Relaxed structures from a DFT study of rutile GeO2 (P42/mnm) with Mo on 4.17% of the Ge sites (1.5×10²¹ cm⁻³); periodic array of neutral dopants, at the undoped r2SCAN lattice

They can include metastable forms, forms that only their symmetry keeps from distorting, and reference structures, such as a clean host or a free molecule. Many lattices were held, and may come from another functional.

A doped cell (23 Ge, 1 Mo and 48 O atoms, net moment 2 μB), relaxed in r2SCAN on the undoped crystal's lattice:
72
Lattice="0 8.8233 0 -8.8233 0 0 4.4117 4.4117 8.6103" pbc="T T T"
O -3.049 1.337 0.001
O -7.433 1.39 0.001
O -1.34 3.044 0.001
O -5.743 3.079 0.001
Ge -4.413 4.409 0.001
Ge -0.001 4.409 0.001
O -3.083 5.739 0.001
O -7.485 5.774 0.001
O -1.393 7.43 0.001
O -5.778 7.481 0.001
Ge -4.413 8.821 0.001
Mo -0.001 8.821 0.001
O -5.267 0.857 1.435
Ge -6.593 2.228 1.448
Ge -2.217 2.213 1.449
O -7.965 3.554 1.435
O -3.557 3.553 1.432
O -5.27 5.265 1.432
O -0.861 5.263 1.435
Ge -2.231 6.591 1.448
O -3.558 7.961 1.435
O -0.89 0.886 1.543
Ge -6.609 6.606 1.45
O -7.934 7.931 1.546
O -5.754 3.068 2.874
O -1.362 3.08 2.881
Ge -4.413 4.409 2.861
Ge -0.001 4.409 2.875
O 1.36 5.737 2.881
O -3.072 5.75 2.874
O -5.741 7.46 2.881
O -1.359 7.463 2.873
Ge -4.412 8.821 2.875
Ge 0 8.82 2.917
O -3.084 10.182 2.88
O 1.357 10.179 2.874
O -3.556 3.552 4.285
O 0.857 3.551 4.306
O -5.271 5.266 4.284
O -0.861 5.268 4.306
Ge -2.207 6.615 4.306
Ge 2.205 6.615 4.306
O -3.554 7.962 4.306
O 0.857 7.963 4.328
O -5.271 9.68 4.306
O -0.859 9.678 4.327
Ge -2.207 11.027 4.306
Ge 2.204 11.027 4.306
O -1.33 3.049 5.731
O -5.771 3.051 5.739
Ge -4.414 4.41 5.695
Ge -0.002 4.41 5.737
O -3.055 5.767 5.738
O 1.326 5.771 5.731
O -5.774 7.493 5.731
O -1.342 7.48 5.738
Ge -4.413 8.821 5.737
O -3.053 10.15 5.731
O 1.34 10.162 5.738
Ge -0.001 8.821 5.751
O 3.52 5.299 7.066
O -3.524 12.345 7.069
O -0.856 5.269 7.177
Ge -2.183 6.64 7.164
Ge 2.195 6.624 7.162
O -3.553 7.967 7.176
O 0.856 7.964 7.18
O -0.858 9.677 7.18
O 3.551 9.676 7.177
Ge -2.197 11.017 7.163
Ge 2.179 11.003 7.164
O 0.853 12.373 7.176
